Formula & Symmetry & System & Functional & Remark & Highest-frequency Γ mode without LO–TO splitting [cm-1] & experiment \\
\hline
CeFeGe3 & I4mm & - & DFT (r2SCAN) & without LO-TO splitting & 325 & - \\
HP-LaPdSn & - & - & hybrid DFT (HSE06) & without LO-TO splitting & 170 & - \\
BaHfIrAl & F-43m & - & DFT (PBEsol) & without LO-TO splitting & 238 & - \\
NbIrCo & P6_3/mmc & +3.6% axial strain along [11-20] at fixed cross-section & hybrid DFT (HSE06) & without LO-TO splitting & 232 & - \\
Cs2ZnCl4 & I4/mmm & - & PET-OMat-S (machine-learned potential) & without LO-TO splitting & 226 & - \\
KBr2 & C2/m & under biaxial strain of +4.5% in the (100) plane, other dimensions fixed & AM05 & without LO-TO splitting & 202 & - \\
TiNbMoZn & P4mm & -3% strain applied along the [001] axis & DFT (r2SCAN) & without LO-TO splitting & 291 & - \\
ordered Hg0.5Mg0.5S0.75Se0.25 & Pmm2 & in the Cd2Mg2S3Se lattice & PET-MAD-S 1.6 (machine-learned potential) & without LO-TO splitting & 367 & - \\
PtCu3Al4 & P4/mmm & - & hybrid DFT (HSE06) & without LO-TO splitting & 367 & - \\
metacinnabar (HgS) & - & +1% (001) biaxial strain & DFT (PBEsol) & without LO-TO splitting & 172 & HgS (F-43m): highest zone-centre phonon 177 cm⁻¹ (film, optical spectra) \\
ordered Ta0.75Nb0.25Al & Pm & - & DFT (PBEsol) & without LO-TO splitting & 348 & - \\
GaNbO4 & F-43m & +0.75% strain applied along the [110] axis & DFT (r2SCAN) & without LO-TO splitting & 1029 & - \\